Computed values

formula & space group & case & theory & volume [Å³ per atom] & lab value \\
\hline
YBiO2Se & Cmcm & - & GGA-PBEsol & 18 & - \\
6H-ZnS & - & at 1.5 GPa & r²SCAN+D4 & 19 & ZnS (10-layer polytype, P63mc) at ambient pressure: volume 19.76 Å³/atom (diffraction) \\
tetragonal Al$_6$RhNi$_3$Nb$_2$ & No. 107 & at 10 GPa & r²SCAN+rVV10 & 13 & - \\
trigonal Cu$_2$YLaO$_4$ & No. 164 & - & mBEEF & 17 & - \\
tetragonal PbTiO3 & P4mm & +3% biaxial strain in the (110) plane & SCAN+rVV10 & 13 & unstrained PbTiO3 (P4mm): volume 12.67 Å³/atom (158 K, diffraction) \\
trigonal RuTa$_2$ & No. 164 & - & PET-OMat-S (machine-learned potential) & 17 & - \\
tetragonal CuAg$_2$AsTe$_4$ & No. 82 & +1% biaxial strain in the (110) plane & PET-OMAD-S (machine-learned potential) & 29 & - \\
orthorhombic ordered Mg$_{0.25}$Zn$_{0.75}$O & No. 65 & - & PET-OMat-S (machine-learned potential) & 10 & - \\